First-principles data

2H-tungsten disulphide, external pressure of 2 GPa by GFN1-xTB (tight binding) -> volume per atom 16.6 Å³/atom [observed: WS2 (P63/mmc) at ambient pressure: volume = 17.68 Å³/atom (diffraction)]
YZrGe (yttrium zirconium germanide) (space group P4/nmm, tetragonal) by HISS+SOC -> calculated band gap 0.00 eV
Zr2S (zirconium sulfide) (space group P6_3/mmc, hexagonal) by PET-OMAD-S (machine-learned potential) -> min. optical phonon freq. at Γ (imag. as negative) 65.52 1/cm
Y2In2AlN5 (space group R-3m) by evGW0@r²SCAN -> calculated direct gap Eg,dir 2.471 eV
Be1 Cd4 Mg1 Se2 Te4 (space group C2, monoclinic), ε = +2% along [010], all other strain components zero by BEEF-vdW -> calculated direct gap Eg,dir 0.763 eV
Al1 As1 B5 P5 (space group Pm, monoclinic) by LDA -> volume per atom 12.9 Å³/atom
As1 Nb2 P1 (space group Pc, monoclinic), strained +3.6% in shear between [100] and [010] by PET-OMat-S+D3(BJ) (machine-learned potential) (remark: without LO-TO splitting) -> maximum zone-center phonon frequency (no LO-TO splitting) 377 1/cm
LaLuNb2O8 (lanthanum lutetium niobium oxide) (space group Cm, monoclinic) by LDA -> enthalpy of formation -3.36 eV per atom
Ag6 N2 O6 S1 Se1 (space group R3, rhombohedral) by PBE0+SOC -> isotropic aggregate VS 1.375 km/s, elastic-constant Debye temperature TD 185.2 K
LiSc2NbO6 (lithium scandium niobium oxide) (space group R3, rhombohedral), +3% equibiaxial strain in (0001) by PBEsol -> E_strain 19.05 meV per atom, average in-plane stress (σxx + σyy)/2 (tensile > 0) 8.643 GPa
ScPb intermetallic (space group Cmcm, orthorhombic) by PBEsol -> average DOS within approximately ±0.2 eV of the Fermi level 0.633 states/eV per atom, mean magnitude of the group velocity on the Fermi surface 4.122 10⁵ m/s
calcium ferrate(IV) (space group Pm-3m, cubic), using the BaFeO3 cell parameters by r2SCAN (remark: doubtful) -> spin polarization around the Fermi energy 65.52 %
Mg2In2O5 (magnesium indium oxide) (space group R3m, rhombohedral) by PBEsol -> volume per atom 13.0 Å³/atom
CsRb2MnO4 (cesium rubidium manganese oxide) (space group I-4, tetragonal) by r2SCAN -> total magnetic moment per atom 0.25 μB per atom
GaB2As2Sb (space group P3m1) by PBEsol -> volume per atom 17.9 Å³/atom
RbCsSc2Se4 (space group P-6m2) by LDA -> bulk modulus K 48 GPa